First-principles data

According to PET-MAD-S 1.6 (machine-learned potential), BaAgAs [P63/mmc] has a mean atomic volume of 27.8 A^3/atom. In the lab, BaAgAs (P63/mmc) shows a volume of 27.32 Å³/atom (diffraction). According to DFT (PBEsol), B2 AgF has a mean atomic volume of 12.9 A^3/atom. Measurements on AgF (Fm-3m) find a volume of 14.89 Å³/atom (diffraction). According to DFT (PBEsol), Ti2MoIr [Fm-3m] has a density of states within about 0.2 eV of the Fermi energy of 0.792 states/eV per atom and a Fermi velocity averaged over the Fermi surface of 4.012 10⁵ m/s. According to SevenNet-0 (machine-learned potential), Sn3Si2 [Cm] has a frequency of the lowest Γ-point optical mode (negative values denote imaginary frequencies) of 46.46 cm^-1. According to PET-MAD-S 1.6+D3(BJ) (machine-learned potential), rock-salt BaSe [Fm-3m] (at 1 GPa) has a mean atomic volume of 35.1 A^3/atom. Measurements on BaSe (Fm-3m) at ambient pressure find a volume of 35.94 Å³/atom (diffraction). According to CHGNet 0.3.0 (machine-learned potential), rhombohedral CoMnO6Sn2 [R3] (-1.5% biaxial strain in the (0001) plane) (remark: not the ground state) has a strain energy of 2.977 meV per atom and a mean in-plane normal stress in the tension-positive convention of -2.647 GPa. At the optB88-vdW level, monoclinic Ba2HfO12Sc4Zr [Pm] shows a mean atomic volume of 12.9 A^3/atom. According to DFT (r2SCAN), orthorhombic CdO10Si4Zn [Amm2] has a mean atomic volume of 10.0 A^3/atom. At the PET-OMAD-S (machine-learned potential) level, Mg2Cd4ZnS7 [R-3m] (-1% biaxial strain in the (0001) plane) shows a strain energy of 1.639 meV per atom and a mean in-plane normal stress in the tension-positive convention of -1.426 GPa. According to revPBE, cubic GePb [F-43m] (+2.25% biaxial strain in the (110) plane) has a density of states within about 0.2 eV of the Fermi energy of 0.216 states/eV per atom and a Fermi velocity averaged over the Fermi surface of 7.340 10⁵ m/s. At the MACE-MPA-0 (machine-learned potential) level, Pd4GeSi3 [Pm] shows a modulus of rigidity (Hill average) of 55.12 GPa and a Hill-averaged Young's modulus of 145.4 GPa. According to DFT (PBEsol), trigonal AlGa3In2N6 [P31m] (-3% uniaxial strain along [1-100]) has a theoretical band gap of 1.12 eV.